First-principles data

Cu7Al (R-3m) (-0.8% biaxial strain in the (11-20) plane) was studied in EAM (force field), where its total energy per atom referenced to zero strain equals 1.220 meV atom⁻¹ and its direction-averaged in-plane stress σ_ip (positive for tension) equals -2.017 GPa.

Within PBE+U, Eu2Y2Rh9Ge5 (europium yttrium rhodium germanide) (R-3m) is found to have a maximum local spin moment of 6.710 μB.

open-framework Si (Si24) (Cmcm) was studied in PBE, where its density ρ equals 2.122 g/cm³, its mean nearest-neighbour distance equals 2.353 Å, its lattice parameter a equals 3.852 Å, its b lattice parameter equals 10.75 Å, its c-axis length equals 12.74 Å and its minimum nearest-neighbour distance for Si equals 2.348 Å. Experiment gives it a density of 2.163 g/cm³ (Si24) and a = 3.815, b = 10.684, c = 12.628 Å (single crystal, 100 K, single-crystal X-ray diffraction, on the paper's own axes).

Sn2GeSiO8 (P2/m) was studied in PBE, where its m_e* equals 0.23 mₑ.

Within PBEsol+U, Zn7S4Se3 (R3m) (R3m-ordered, unlike-pair fraction 14%) (remark: doubtful: it includes the strain energy of another functional's geometry) is found to have a configurational energy relative to the ordered R3m structure containing 29% unlike pairs of -0.209 meV atom⁻¹.

Sc5GaN6 (scandium gallium nitride) (P3m1) (in the In5GaN6 lattice) was studied in LDA, where its calculated minimum vertical band gap equals 2.405 eV.

Within PBEsol, RuNi3Ge3Si (Pm) (under biaxial strain of -1.2% in the (001) plane) is found to have a lattice parameter a of 5.475 Å, a b lattice parameter of 3.104 Å, a c-axis length of 6.133 Å, a density ρ of 8.334 g/cm³, a mean nearest-neighbour distance of 2.337 Å and a smallest first-neighbour distance of nickel of 2.265 Å.

Within PW91, PbBi2HfO6 (R3) is found to have a calculated energy band gap of 2.13 eV.

Within LDA, In3Ga2Al2P7 (indium gallium aluminum phosphide) (R3m) (ε_biax = +2.4% in the (10-10) plane, all other strains zero) is found to have a harmonic mean of the directional hole effective masses of 0.192 mₑ, a total energy per atom referenced to zero strain of 14.20 meV atom⁻¹ and a direction-averaged in-plane stress σ_ip (positive for tension) of 4.173 GPa.

hexagonal vanadium diboride was studied in PBEsol, where its Θ_D (elastic) equals 1164 K. When it is measured, the Debye temperature is 850 K (calorimetric, low-temperature specific heat).

SnGeSi2O8 (Cmmm) was studied in MACE-MPA-0 (machine-learned potential), where its arithmetic mean of the Voigt and Reuss shear moduli equals 142.4 GPa and its Hill-averaged Young's modulus equals 354.5 GPa.

Within r2SCAN, Nb2HfO6 (niobium hafnium oxide) (P42/mnm) is found to have a m_e* of 0.75 mₑ.

wurtzite aluminum nitride was studied in PBEsol, where its calculated energy band gap equals 4.11 eV. When it is measured, the band gap is 6.05 eV (2H, direct).

tetragonal BaTiO3 (P4mm) (-3% uniaxial strain along [001]) was studied in PBEsol, where its m_e* equals 0.61 mₑ. When BaTiO3 (P4mm) is measured, the electron mass is 6.5 m_e (n-type).

Within PBEsol, the Pt-Au compound PtAu (P4/mmm) (ε_biax = +1% in the (110) plane, all other strains zero) is found to have a softest optical mode frequency at q = 0 (negative if unstable) of 97.34 cm^-1.

Within WC, Ga4AlAs5 (I-4) (-2.4% biaxial strain in the (001) plane) is found to have a calculated energy band gap of 0.67 eV. Experiment gives Al0.2Ga0.8As (alloy, F-43m) a band gap of 1.7 eV (film, host layers of quantum well solar cell).

Within PET-MAD-S 1.6 (machine-learned potential), CuCdInO3 (copper cadmium indium oxide) (P3m1) (at p = 5 GPa) is found to have a volume per atom of 11.7 Å³/atom.

Within PBEsol, Pb3ZnS4 (R-3m) is found to have a volume per atom of 23.0 Å³/atom.

Within GFN1-xTB (tight binding), CoPtNi2Si4 (cobalt platinum nickel silicide) (Pm) (remark: doubtful: it relaxed to a cell whose proportions differ from the given one's by over 8%) is found to have a volume per atom of 14.0 Å³/atom.

Within PBEsol, the Mn-Fe compound MnFe3 (P4/mmm) is found to have an E_f of 0.04 eV atom⁻¹.

beta-bismuth monoiodide was studied in r2SCAN+D3(BJ), where its lattice parameter a equals 14.84 Å, its b lattice parameter equals 4.374 Å, its c-axis length equals 10.62 Å, its density ρ equals 6.821 g/cm³, its mean nearest-neighbour distance equals 3.081 Å and its cell angle beta (conventional cell) equals 108.4 degrees. When it is measured, a = 14.213, b = 4.423, c = 19.939 Å (single crystal, 295 K, single-crystal X-ray diffraction, on the paper's own axes).

NaLiIr2O4 (sodium lithium iridium oxide) (P2/m) (under biaxial strain of +1.2% in the (010) plane) was studied in PBE, where its volume per atom equals 11.1 Å³/atom.

Within WC, V6O7F5 (C2) is found to have a density of electronic states g(E) within roughly 0.4 eV on either side of the Fermi level of 0.417 states/eV per atom, a spin polarisation of the electronic states near the Fermi level of 98.90 % and a maximum local spin moment of 1.978 μB.

Within PET-OMat-S (machine-learned potential), AgCuS (Cmcm) (at 20 GPa) is found to have a volume per atom of 13.9 Å³/atom. In experiments on AgCuS (Cmcm) at ambient pressure, the volume is 18.00 Å³/atom (diffraction).